Simulation summary

LDA predicts that Ga2InSc3N6 in C2 has a m_e* of 0.52 m₀.
HSE06+D3(BJ) gives SnZnO2 in Pm a calculated minimum vertical band gap of 1.279 eV.
PBE predicts that Lu2SiO5 in P21/c (-0.75% biaxial strain in the (001) plane) has a reciprocal of the direction-averaged inverse hole effective mass of 2.109 m₀, a strain energy E_s of 1.515 meV/atom and a mean in-plane stress σ_∥ (positive = tensile) of -2.419 GPa.
PW91 gives HgCd2Br3I3 in I-4m2 (at 0.5 GPa) (remark: doubtful) a near-Fermi-level density of states (DOS, window half-width ≈ 0.2 eV) of 0.038 states/eV per atom.
PBEsol predicts that HgMn3STe3 in P3m1 (on the lattice of Mg3HgSTe3) has an average nearest-neighbor distance ⟨d_NN⟩ of 2.646 angstrom and an average distance from the Mn site to the atoms in its nearest-neighbour shell of 2.666 angstrom.
PET-OMat-S (machine-learned potential) predicts that AlScP2 in P3m1 (remark: without LO-TO splitting) has a highest optical phonon frequency at Γ of 377 cm-1.
PBEsol gives NbZrSr2O6 in P4/m a near-Fermi-level density of states (DOS, window half-width ≈ 0.2 eV) of 0.252 states/eV per atom.
revPBE predicts that Zr2CN in P4/mmm has a near-Fermi-level density of states (DOS, window half-width ≈ 0.2 eV) of 0.250 states/eV per atom and a mean carrier speed at the Fermi energy of 8.054 10⁵ m/s.
HSE06@PBE gives Zn2GeS3 in P3m1 (remark: doubtful: the step to a band edge, which was taken from another method's bands, may not hold here) a calculated band gap of 1.9 eV.
HSE06 predicts that PbHfO3 in P4mm (on the lattice of PbTiO3) has a calculated minimum vertical band gap of 3.624 eV. Measurements on unstrained PbHfO3 (perovskite, Pbam) find a band gap of 3.4 eV (optical measurement).
LDA gives ordered PbSe0.5Te0.5 in P3m1 a mean atomic volume of 37 A^3/atom.
PBE gives SnGeSiN4 in Pm (-3.6% biaxial strain in the (100) plane) a m_e* of 0.33 m₀.
rev-vdW-DF2 predicts that NbMoSe2Te2 in P-6m2 has a formation energy per atom of -0.6 eV atom⁻¹.
WC gives Mo2SSe2Te in P3m1 (+1% biaxial strain in the (0001) plane) a m_e* of 0.66 m₀.
PET-OMat-S (machine-learned potential) gives Zr5VC4 in P-3m1 a lowest Γ-point phonon frequency excluding acoustic modes (imaginary reported as negative) of -34.01 cm-1.
PET-OMat-S (machine-learned potential) gives MgZn4Se5 in R3m a bulk modulus B of 53 GPa.
PBEsol predicts that Mg3CdF8 in Cmmm has a first-shell Mg bond distance (max.) of 2.050 angstrom.
PBEsol gives AlGaIn2O6 in R3 (+1.5% biaxial strain in the (11-20) plane) a mean atomic volume of 11 A^3/atom.
HSE06 gives MnPtSb in F-43m a calculated band gap of 0.0 eV.
r²SCAN gives AlScGaInO6 in Cm (+2.4% biaxial strain in the (001) plane, other dimensions held) a m_e* of 0.35 m₀.
GFN1-xTB (tight binding) gives GeTi3O8 in R3m (+3.6% biaxial strain in the (0001) plane) a mean atomic volume of 22 A^3/atom.
r²SCAN gives Pd2SrSb2 in P4/nmm a mean atomic volume of 23 A^3/atom.
LDA predicts that PtMoSeTe3 in P3m1 has a calculated band gap of 0.0 eV.
revTPSS gives ZrTaC in P3m1 a formation energy per atom of -0.6 eV atom⁻¹.